Computed values

DFT (r2SCAN) run on W2Mo13 in P-1 finished: mean atomic volume = 15.7 Å^3/atom
DFT (r2SCAN) run on Y3CuGe2 in Pnma finished: mean atomic volume = 22.8 Å^3/atom
DFT (r2SCAN) run on Ce2La2H9 in I4/mmm, No. 139 finished: mean atomic volume = 13.4 Å^3/atom
DFT (r2SCAN) run on La2YCo2B2N3 in I4/mmm finished: mean atomic volume = 13.2 Å^3/atom
r2SCAN+U+rVV10 run on Cr3SeI6Br in P3m1, No. 156 finished: mean atomic volume = 30.6 Å^3/atom
r2SCAN+rVV10 run on PdHCl5 in Cm finished: mean atomic volume = 20.8 Å^3/atom
DFT (r2SCAN) run on USr3Rb4O8 in R-3m, No. 166 finished: mean atomic volume = 19.0 Å^3/atom
DFT (r2SCAN) run on Rh3Y4Ge in Pmm2, No. 25 finished: mean atomic volume = 21.6 Å^3/atom
DFT (r2SCAN) run on Al3NpB4O12 in C2, No. 5 finished: mean atomic volume = 9.2 Å^3/atom
DFT (r2SCAN) run on NH4YbCl3 in R3 finished: mean atomic volume = 17.2 Å^3/atom
r2SCAN+rVV10 run on C8H16N2O6S in C2/c, No. 15 finished: mean atomic volume = 8.5 Å^3/atom
DFT (r2SCAN) run on Sr8RhAu2 in C2/m finished: mean atomic volume = 41.2 Å^3/atom
DFT (r2SCAN) run on AmLiRbO3 in Cmcm, No. 63 finished: mean atomic volume = 16.0 Å^3/atom
r2SCAN+rVV10 run on TeS in P1, No. 1 finished: mean atomic volume = 28.6 Å^3/atom
r2SCAN+U run on TiFeNaO4 in Pmc2_1, No. 26 finished: mean atomic volume = 10.4 Å^3/atom
DFT (r2SCAN) run on Ir2Ti in C2/m, No. 12 finished: mean atomic volume = 14.5 Å^3/atom
DFT (r2SCAN) run on AgCrHfSe4 in Imma finished: mean atomic volume = 23.6 Å^3/atom
r2SCAN+rVV10 run on C15H12N2O3 in P21 finished: mean atomic volume = 9.9 Å^3/atom
r2SCAN+U run on ULi2Rb3Cl9 in P-3m1, No. 164 finished: mean atomic volume = 28.4 Å^3/atom
DFT (r2SCAN) run on Ti6In2CO in Fm-3m finished: mean atomic volume = 15.0 Å^3/atom
r2SCAN+rVV10 run on Ba3PdP in P21/c finished: mean atomic volume = 35.0 Å^3/atom
r2SCAN+rVV10 run on GePH in Cmc21 finished: mean atomic volume = 17.2 Å^3/atom
r2SCAN+rVV10 run on MnFrP in P4/nmm, No. 129 finished: mean atomic volume = 28.0 Å^3/atom
r2SCAN+U run on FeV(PO4)2F2 in P-1 finished: mean atomic volume = 11.9 Å^3/atom
DFT (r2SCAN) run on LaSi in Cmcm finished: mean atomic volume = 25.8 Å^3/atom; vs measured: LaSi (Pnma): volume 25.16 Å³/atom (diffraction)
r2SCAN+rVV10 run on Pd5CuTe8 in F-43m, No. 216 finished: mean atomic volume = 24.8 Å^3/atom
DFT (r2SCAN) run on Mg2Ag6Zn in P42/mnm finished: mean atomic volume = 17.0 Å^3/atom
DFT (r2SCAN) run on Sm5Ru19P12 in P-62m finished: mean atomic volume = 15.0 Å^3/atom
DFT (r2SCAN) run on Ga5PtHf in P4/mmm, No. 123 finished: mean atomic volume = 17.2 Å^3/atom
DFT (r2SCAN) run on SnBi2CaO6 in R3, No. 146 finished: mean atomic volume = 14.8 Å^3/atom
r2SCAN+rVV10 run on NaPb2InCl8 in P2/m finished: mean atomic volume = 28.3 Å^3/atom
DFT (r2SCAN) run on Cu4AuSi in Imma finished: mean atomic volume = 12.8 Å^3/atom